| Compound | Symmetry | Case | Theory | Remark | Result | measured |
|---|---|---|---|---|---|---|
| rhombohedral CrFe3O6 | R3, rhombohedral | - | LDA | - | maximum site-projected spin moment 3.235 Bohr magnetons | - |
| cubic SrTiO3 | Pm-3m | started as Pm-3m | PBEsol | - | mean atomic volume 11.8 Å^3/atom | volume 11.91 Å³/atom (diffraction) |
| orthorhombic AgTlTe | Pnma, orthorhombic | - | r2SCAN+SOC | - | average electron effective mass 0.26 m_e | - |
| ZrGeO4 | Cmmm | - | PBE | - | mean atomic volume 11.5 Å^3/atom | ZrGeO4 (I41/a): volume 10.41 Å³/atom (diffraction) |
| orthorhombic ZrSiO4 | Imm2, orthorhombic | - | rigid-ion Morse (force field) | - | mean atomic volume 25.1 Å^3/atom | ZrSiO4 (I41/amd): volume 10.97 Å³/atom (diffraction) |
| MoS2 | - | sheet, +1% biaxial strain in its plane | PBEsol | - | strain energy per atom 2.691 meV/atom; mean in-plane stress (σ_xx + σ_yy)/2 (negative in compression) 1.669 N/m | - |
| cubic HfIr3 | Pm-3m, cubic | - | optB88-vdW | - | electronic DOS in a window of about ±0.2 eV centered on the Fermi energy 0.722 states/eV per atom; ⟨v_F⟩ 4.849 10⁵ m/s; Voigt–Reuss–Hill shear modulus 152.3 GPa; E_Hill 387.1 GPa; second-order elastic constant C11 415.1 GPa; second-order elastic constant C12 214.6 GPa | - |
| MoTe2 | - | freestanding sheet | PBEsol | without LO-TO splitting | highest phonon wavenumber at q = 0 (without LO–TO splitting) 295 1/cm | - |
| monoclinic Hf2ZrTiSi4 | Pm, monoclinic | -1.6% equibiaxial strain in (010) | r²SCAN | - | distance from silicon to the furthest atom in its first coordination sphere 2.854 Å; out-of-plane strain ε_⊥ for the (010) orientation 1.190 % | - |
| Bi2S3 | - | sheet, +1% biaxial strain in its plane | PBEsol | - | VBM depth below vacuum 6.42 eV | - |
| orthorhombic TiNbVN3 | Imm2, orthorhombic | +1.5% axial strain in the [100] direction | PBE | - | net spin moment 0.12 μB per atom | - |
| TaRu3 | Pm-3m | +0.5% uniaxial strain along [110] | LDA | - | electronic DOS in a window of about ±0.2 eV centered on the Fermi energy 1.063 states/eV per atom; ⟨v_F⟩ 5.046 10⁵ m/s | - |
| NbSeI2 | - | freestanding sheet | PBEsol | doubtful | electron affinity (EA) 4.59 eV | - |
| trigonal TiS2 | P-3m1, trigonal | +0.5% equibiaxial strain in (0001) | PBE+D3(BJ) | - | ⟨v_F⟩ 3.235 10⁵ m/s; strain energy per atom 0.315 meV/atom; average in-plane normal stress (+ tensile, − compressive) 0.846 GPa | - |
| scheelite-type NaO4I | - | +3% equibiaxial strain in (001) | PBE | - | ε_s 11.1 | unstrained NaO4I (scheelite structure, I41/a): static permittivity 6.3 (polycrystal, 298 K) |
| wurtzite AlN | - | - | PBEsol | - | relative permittivity ε_r (electronic contribution, averaged over directions) 4.610; orientationally averaged refractive index in the long-wavelength limit 2.147; n_e − n_o 0.053 | electronic permittivity 4.6, refractive index 2.1 (infrared) |
| orthorhombic SrCaSi | Pnma, orthorhombic | +2% biaxial strain in (001), no Poisson relaxation | r²SCAN | - | orientationally averaged effective hole mass (harmonic average) 0.501 m_e; strain energy per atom 5.967 meV/atom; average in-plane normal stress (+ tensile, − compressive) 1.585 GPa | - |
| monoclinic CaFeSi2O6 | C2/c, monoclinic | -1.5% axial strain in the [001] direction | PBEsol | - | mean atomic volume 11.0 Å^3/atom | unstrained CaFeSi2O6 (C2/c): volume 11.25 Å³/atom (diffraction) |
| orthorhombic BaPbPI | Pmm2, orthorhombic | at 2 GPa | PBE | - | distance from phosphorus to the furthest atom in its first coordination sphere 3.016 Å; relative volume change -10.05 % | - |
| hexagonal Cu2Au | P63/mmc, hexagonal | at 6 GPa | PBEsol | - | mean atomic volume 13.2 Å^3/atom | - |
| Ni | Fm-3m | - | WC | - | mean atomic volume 10.5 Å^3/atom | volume 10.94 Å³/atom (diffraction) |
| MnGa2O4 | Fd-3m | - | optB86b-vdW+U | - | maximum site-projected spin moment 4.567 Bohr magnetons | ordered moment 3.6 μB (spinel, for Mn, Mn2+ on tetrahedral A sites, neutron diffraction) |
| CuPt-ordered In2PAs | R3m | - | r²SCAN | - | mean atomic volume 27.0 Å^3/atom | - |
| 6H-SiC | P63mc, hexagonal | +1.5% equibiaxial strain in (0001) | r²SCAN | - | average electron effective mass 0.43 m_e | unstrained SiC (6H, P63mc): electron mass 0.61 m_e |